Formula & Symmetry & Method & Result & experiment \\
\hline
HfNbGaC & No. 156 & DFT (r2SCAN) & bulk modulus B0 165 GPa & - \\
La2TcO4 & I4/mmm & r2SCAN+rVV10 & magnetization M 0.00 μB per atom & - \\
hafnium monofluoride & No. 166 & r2SCAN+rVV10 & magnetization M 0.00 μB per atom & - \\
TiTa2Os3Si3 & Ima2 & DFT (PBE) & magnetization M 0.00 μB per atom & - \\
CsNaMn₂As₂ & No. 99 & r2SCAN+rVV10 & magnetization M 0.00 μB per atom & - \\
KSr₂ScSe₄ & No. 12 & DFT (r2SCAN) & ρ_calc 4.26 g/cc; E_hull (compound itself excluded from the hull) 98 meV/atom; cohesive energy 4.35 eV atom⁻¹ & - \\
Mn₃Br₈ & No. 12 & r2SCAN+U+rVV10 & enthalpy of formation -0.96 eV atom⁻¹ & - \\
Sc₄Rh₇Si₆ & No. 229 & DFT (PBEsol) & mean atomic volume 14.8 Å^3/atom & - \\
Sc₃Ru₂Si₃ & No. 193 & DFT (r2SCAN) & enthalpy of formation -0.70 eV atom⁻¹ & - \\
ZnPtF₆ & No. 148 & DFT (PBE) & mean atomic volume 13.3 Å^3/atom & volume 12.37 Å³/atom (diffraction) \\
GdPt₂Sn & No. 194 & r2SCAN+rVV10 & theoretical band gap Eg 0.00 eV & - \\
MnV₂N₃ & No. 189 & DFT (r2SCAN) & bulk modulus B0 265 GPa & - \\
NaMoN₂ & No. 194 & DFT (r2SCAN) & ρ_calc 5.58 g/cc; cohesive energy 4.55 eV atom⁻¹; N(EF) 0.49 per eV per atom & - \\
tetragonal CsPb₂Cl₅ & - & DFT (PBE) & ρ_calc 4.58 g/cc; E_hull (compound itself excluded from the hull) 1 meV/atom; cohesive energy 3.16 eV atom⁻¹ & - \\
AgBa₂O₄ & No. 139 & DFT (r2SCAN) & magnetization M 0.00 μB per atom & - \\
Y2GaAs & Pmmn & DFT (r2SCAN) & magnetization M 0.06 μB per atom & - \\